Simulation summary

| crystal | symmetry | case | method | remark | result | lab value |
|---|---|---|---|---|---|---|
| ordered AlP0.5As0.5 | R-3m | - | r2SCAN meta-GGA | without LO-TO splitting | highest zone-center phonon frequency 332 cm⁻¹ | - |
| TaGa3 | I4/mmm | -1.2% (001) biaxial strain | DFT (PBEsol) | - | resistivity at 300 K 24.6 μΩ cm | - |
| altaite (lead telluride) | - | - | DFT (PBEsol) | - | shear modulus (Hill average) 27.55 GPa; Young's modulus (Hill average) 68.67 GPa; elastic constant C11 126.6 GPa; elastic constant C12 4.33 GPa; elastic constant C44 15.08 GPa | shear modulus 23.1 GPa, Young's modulus 54.1 GPa (300 K, ultrasonic pulse-echo), C11 108 GPa (303.2 K, measured by Houston et al.), C12 7.7 GPa (single crystal, 298 K, adiabatic), C44 13 GPa (302 K, ultrasonic pulse-echo) |
| Ruddlesden-Popper strontium orthotitanate | I4/mmm | -1% (001) biaxial strain | DFT (PBEsol) | without LO-TO splitting | highest zone-center phonon frequency 580 cm⁻¹ | unstrained Sr2TiO4 (I4/mmm): highest zone-centre phonon 578 cm⁻¹ (powder, Raman) |
| PtS | P42/mmc | -2.25% uniaxial strain along [001] | revTPSS | doubtful | hole mass (harmonic mean over directions) 0.371 m_e | - |
| ordered AlAs0.25P0.75 | P-43m | - | DFT (PBEsol) | - | bulk modulus 83 GPa | - |
| cubic Laves phase LaRu2 | - | - | SCAN | - | density of states within about 0.2 eV of the Fermi level 1.165 states/eV per atom | - |
| cubic zirconium carbide | - | pressure: 1.5 GPa | DFT (PBEsol) | - | lattice constant a 4.662 Å; density 6.768 g/cm³; mean distance to the nearest neighbour 2.331 Å; shortest distance from C to its first shell of neighbours 2.331 Å; longest distance from C to its first shell of neighbours 2.331 Å; change in volume -0.622 % | ZrC (Fm-3m) at ambient pressure: a = 4.702 Å (powder, Debye-Scherrer X-ray diffraction); ZrC (cubic, Fm-3m) at ambient pressure: density 6.56 g/cm³ (theoretical density) |
| beta-tin Si | I41/amd | - | r2SCAN meta-GGA | - | volume 15.2 Å³ per atom | Si (Fd-3m): volume 20.02 Å³/atom (298 K, diffraction) |
| B2 LuAu | Pm-3m | -1.5% (001) biaxial strain | PBE+D3(BJ) | - | density of states within about 0.2 eV of the Fermi level 0.482 states/eV per atom; mean Fermi velocity 7.054 10⁵ m/s; mean in-plane stress, positive in tension -2.353 GPa | - |
| AuInSb | P4/nmm | - | DFT (PBEsol) | - | shear modulus (Hill average) 11.66 GPa; Young's modulus (Hill average) 33.35 GPa; elastic constant C11 95.01 GPa; elastic constant C12 78.05 GPa; elastic constant C13 66.23 GPa; elastic constant C33 101.0 GPa | - |
| B2 nickel monoaluminide | Pm-3m | - | DFT-LDA | - | volume 11.4 Å³ per atom | volume 11.96 Å³/atom (diffraction) |